{"formula": "CSe2", "sg": "#205", "case": "at 1 GPa", "xc": "GLLB-SC", "harmonic average of the effective mass of holes over crystal directions [m₀]": 1.030}
{"formula": "RbCaSbBr6", "sg": "#149", "xc": "PBEsol0", "theoretical band gap [eV]": 4.55}
{"formula": "ScAl3N4", "sg": "R3m", "case": "-2.25% biaxial strain in the (11-20) plane", "xc": "LDA", "harmonic average of the effective mass of holes over crystal directions [m₀]": 1.089}
{"formula": "rock-salt YN", "sg": "Fm-3m", "case": "+2.25% shear strain between [001] and [110]", "xc": "WC", "remark": "doubtful: the gap is so narrow that the bands may be crossed or inverted", "theoretical minimum vertical band gap [eV]": 0.456, "expt.": "unstrained YN (Fm-3m): smallest direct gap = 1.45 eV (powder, optical absorption edge)"}
{"formula": "Ni3AgSn3", "sg": "Cm", "case": "on the lattice of Ni3CuSn3", "xc": "HSE12s", "average DOS within approximately ±0.2 eV of the Fermi level [states/eV per atom]": 0.349}
{"formula": "Hf4C3N", "sg": "#65", "xc": "MACE-MPA-0 (machine-learned potential)", "GH [GPa]": 206.9, "aggregate Young's modulus Y (VRH) [GPa]": 502.9, "Poisson's ratio from the Hill-averaged bulk and shear moduli": 0.215, "longitudinal sound velocity vl (polycrystalline) [km/s]": 6.638, "aggregate shear-wave velocity VS [km/s]": 3.999, "Debye temperature ΘD from the average sound velocity [K]": 571.0}
{"formula": "ordered HgSe0.8Te0.2", "sg": "#156", "case": "-0.5% uniaxial strain along [0001]", "xc": "PBEsol", "strain energy per atom [meV atom⁻¹]": 0.144, "uniaxial stress σ (positive in tension) [GPa]": -0.295}
{"formula": "ZrMo3Se6Te2", "sg": "P3m1", "xc": "HSE06", "average DOS within approximately ±0.4 eV of the Fermi level [states/eV per atom]": 0.270}
{"formula": "TaWO5", "sg": "#15", "xc": "MS2", "remark": "doubtful: it includes the strain energy of another functional's geometry", "heat of formation [eV/atom]": -2.41}
{"formula": "Hf2PtS2Se4", "sg": "#8", "case": "+2% uniaxial strain along [001]", "xc": "MACE-MPA-0+D3(BJ) (machine-learned potential)", "cell volume per atom [Å³/atom]": 22.4}
{"formula": "BiNbO4", "sg": "#36", "xc": "WC", "harmonic average of the effective mass of holes over crystal directions [m₀]": 1.443}
{"formula": "ordered SnS0.4Se0.2Te0.4", "sg": "#166", "case": "at 6 GPa", "xc": "r2SCAN", "volumetric change [%]": -9.199}
{"formula": "calcite-type FeBO3", "sg": "R-3c", "case": "-1% uniaxial strain along [0001]", "xc": "PBEsol", "net magnetic moment μ [μB per atom]": 0.00}
{"formula": "HfSc2Pt2Ag3", "sg": "#38", "xc": "HSE06", "average DOS within approximately ±0.2 eV of the Fermi level [states/eV per atom]": 0.426}
{"formula": "MgAl2SnO6", "sg": "#164", "case": "at 4.5 GPa", "xc": "HSE06+D3", "unit-cell parameter a [Å]": 3.060, "cell parameter along the c axis [Å]": 13.03, "density ρ [g cm⁻³]": 4.607, "nearest-neighbor distance averaged over all atoms [Å]": 1.861, "minimum distance from Mg to its nearest neighbors [Å]": 2.073, "maximum first-shell bond length around magnesium [Å]": 2.073}
{"formula": "CrAl", "sg": "#227", "case": "-1.5% biaxial strain in the (110) plane", "xc": "LDA", "maximum atom-resolved spin moment [μ_B]": 0.000, "strain energy per atom [meV atom⁻¹]": 4.448, "average in-plane normal stress (+ tensile, − compressive) [GPa]": -4.144}
{"formula": "ordered In0.6Ga0.4Bi", "sg": "#123", "xc": "PBEsol", "heat of formation [eV/atom]": 0.05}
{"formula": "V3Ru2", "sg": "#123", "case": "+2% biaxial strain in the (110) plane", "xc": "WC", "average DOS within approximately ±0.2 eV of the Fermi level [states/eV per atom]": 1.219}
{"formula": "KCdFBrCl", "sg": "Cm", "xc": "MS-PBEl", "remark": "doubtful: it includes the strain energy of another functional's geometry", "energy per atom referenced to the Pm-ordered phase with 57% unlike pairs [meV atom⁻¹]": 2.443}
{"formula": "ordered Bi4Se0.5S2.5", "sg": "#12", "xc": "r2SCAN+D3(BJ)", "average DOS within approximately ±0.4 eV of the Fermi level [states/eV per atom]": 0.180}
{"formula": "Zn2HgTe3", "sg": "#1", "case": "+1.2% uniaxial strain along [001]", "xc": "r2SCANh", "theoretical band gap [eV]": 0.88}
{"formula": "cubic LaMnO3", "xc": "WC", "net magnetic moment μ [μB per atom]": 0.72}
{"formula": "C6H8N8O8", "sg": "C2/m", "case": "at 3 GPa", "xc": "HSE06+D3", "unit-cell parameter a [Å]": 12.03, "length of lattice vector b [Å]": 9.628, "cell parameter along the c axis [Å]": 4.955, "density ρ [g cm⁻³]": 2.061, "nearest-neighbor distance averaged over all atoms [Å]": 1.194, "minimum distance from N to its nearest neighbors [Å]": 1.013, "expt.": "C6H8N8O8 (C2/m): a = 12.194, b = 9.883, c = 5.213 Å (294 K, X-ray diffraction, on the paper's own axes)"}
{"formula": "Ga3VO7", "sg": "#160", "xc": "HSE06", "unit-cell parameter a [Å]": 8.094, "cell parameter along the c axis [Å]": 6.945, "density ρ [g cm⁻³]": 4.704, "nearest-neighbor distance averaged over all atoms [Å]": 1.794}
{"formula": "ordered Cd0.5Mg0.5Se0.25Te0.75", "sg": "#156", "xc": "PBEsol", "bulk modulus [GPa]": 40}
{"formula": "Ti2Pd5Cu", "sg": "I4/mmm", "xc": "MACE-MPA-0 (machine-learned potential)", "elastic stiffness c44 [GPa]": 86.02, "Poisson's ratio from the Hill-averaged bulk and shear moduli": 0.302, "longitudinal sound velocity vl (polycrystalline) [km/s]": 5.431, "aggregate shear-wave velocity VS [km/s]": 2.891, "Debye temperature ΘD from the average sound velocity [K]": 392.0}
{"formula": "Ca2La2CuAgO8", "sg": "#38", "xc": "PBEsol", "cell volume per atom [Å³/atom]": 13.1}
{"formula": "AgSe2O5", "sg": "#15", "xc": "r2SCAN+D3(BJ)", "heat of formation [eV/atom]": -0.67}
{"formula": "ilmenite CdTiO3", "sg": "#148", "xc": "PBEsol", "theoretical minimum vertical band gap [eV]": 3.085, "expt.": "CdTiO3 (R-3): band gap = 3.98 eV (film, 125.07 nm, UV-Vis transmission)"}
{"formula": "RbMnVF6", "sg": "#149", "xc": "MACE-MPA-0 (machine-learned potential)", "GH [GPa]": 11.57, "aggregate Young's modulus Y (VRH) [GPa]": 30.12, "elastic stiffness c11 [GPa]": 68.85, "elastic stiffness c12 [GPa]": 40.51, "elastic stiffness c13 [GPa]": 7.88, "elastic stiffness c33 [GPa]": 24.16}
{"formula": "Co3Pd", "sg": "#187", "case": "spins ferromagnetic", "xc": "LDA", "net magnetic moment μ [μB per atom]": 1.31}
{"formula": "Zr2Rh4NiIr", "sg": "#65", "xc": "MACE-MPA-0 (machine-learned potential)", "GH [GPa]": 105.8, "aggregate Young's modulus Y (VRH) [GPa]": 271.4, "Poisson's ratio from the Hill-averaged bulk and shear moduli": 0.283, "longitudinal sound velocity vl (polycrystalline) [km/s]": 5.535, "aggregate shear-wave velocity VS [km/s]": 3.046, "Debye temperature ΘD from the average sound velocity [K]": 406.4}